When Ge3 Pd1 Pt5 in Amm2, no. 38 is calculated with PET-OMat-S (machine-learned potential), the bulk modulus B0 is 173 GPa. In experiments on GaAs (F-43m), the bulk modulus is 75.5 GPa. When wurtzite GaAs in P63mc is calculated with DFT-PBEsol, the bulk modulus B0 is 71 GPa. We ran SevenNet-l3i5+D3(BJ) (machine-learned potential) on ordered Ge₀.₇₅Si₀.₂₅O₂ in C2/m, no. 12 and found that its bulk modulus B0 is 235 GPa. Experimentally, GaSb (F-43m) has a bulk modulus of 57 GPa. We ran DFT-PBEsol on cubic gallium antimonide and found that its bulk modulus B0 is 49 GPa. Experiment gives Fe (α, Im-3m) a bulk modulus of 170 GPa. We ran DFT (r2SCAN) on iron (Fe) in Fm3̄m, no. 225 (remark: doubtful) and found that its bulk modulus B0 is 315 GPa. When MgCu2TiO4 in C2/m is calculated with DFT-PBE, the bulk modulus B0 is 130 GPa. When Pb2 S3 Se1 Sn2 in P4/mmm, no. 123 is calculated with DFT-PBE, the bulk modulus B0 is 52 GPa. We ran PBE+D3(BJ) on Hg2 Mg1 Te4 Zn1 in I4̄, no. 82 and found that its bulk modulus B0 is 41 GPa. When Al8 Nb3 in C2/m, no. 12 is calculated with DFT-PBE, the bulk modulus B0 is 126 GPa. We ran MACE-MPA-0+D3(BJ) (machine-learned potential) on Al1 Ga2 In1 N6 Y2 in P1, no. 1 and found that its bulk modulus B0 is 146 GPa. We ran DFT-PBE on Al4 As2 S3 in P6̄m2, no. 187 and found that its bulk modulus B0 is 69 GPa. We ran PET-OMat-S (machine-learned potential) on Ag2 Cu1 Se4 Ta1 in P4̄2m, no. 111 and found that its bulk modulus B0 is 26 GPa.